First-principles data

Within r²SCAN, hexagonal intermetallic ZrNiCuAl (P-6m2) is found to have an average volume per atom of 14.9 Å³/atom.
indium(III) antimonide-I (ε_biax = +3% in the (111) plane) was studied in PET-OMat-S (machine-learned potential), where its average volume per atom equals 38.1 Å³/atom. In experiments on unstrained InSb (F-43m), the volume is 33.98 Å³/atom (diffraction).
NaLi2Sb (Fm-3m) was studied in mBEEF, where its average volume per atom equals 18.8 Å³/atom.
Within PBEsol, zinc-blende gallium antimonide is found to have an average volume per atom of 28.6 Å³/atom.
cubic Cu3AsS4 (P-43m) (ε_biax = +1.6% in the (001) plane) was studied in PET-OMAD-S (machine-learned potential), where its average volume per atom equals 18.0 Å³/atom. Measurements on unstrained Cu3AsS4 (Pmn21) find a volume of 18.27 Å³/atom (diffraction).
tetragonal intermetallic NiAl4Pb (P4/mmm) was studied in LDA, where its average volume per atom equals 18.5 Å³/atom.
CdAl4P4Te (R3m) (-1% uniaxial strain along [11-20]) was studied in r²SCAN, where its average volume per atom equals 22.7 Å³/atom.
Within WC, monoclinic rhodium copper telluride (RhCuTe4) (P2/m) is found to have an average volume per atom of 24.1 Å³/atom.
triclinic Na2Al2SeS3 (P1) was studied in r²SCAN, where its average volume per atom equals 22.9 Å³/atom.
Within PET-MAD-S 1.6 (machine-learned potential), rhombohedral francium rubidium silver phosphide (FrRb2Ag3P2) (R-3m) is found to have an average volume per atom of 30.3 Å³/atom.
SrAg2PbS4 (I-42m) was studied in HSE06, where its average volume per atom equals 23.8 Å³/atom.
La4Hg3Ga (R-3m) was studied in PBEsol, where its average volume per atom equals 27.7 Å³/atom.
monoclinic Hg2Zn2Se3Te (C2) was studied in MACE-MPA-0 (machine-learned potential), where its average volume per atom equals 28.5 Å³/atom.
Within r²SCAN, cubic cesium strontium calcium bromide (Cs2SrCaBr6) (Fm-3m) is found to have an average volume per atom of 39.8 Å³/atom.
D03 Cu3Al was studied in EAM (force field), where its average volume per atom equals 13.2 Å³/atom.
Within HSE06, monoclinic ordered Sn0.5Ge0.25Si0.25 (C2/m) is found to have an average volume per atom of 27.6 Å³/atom.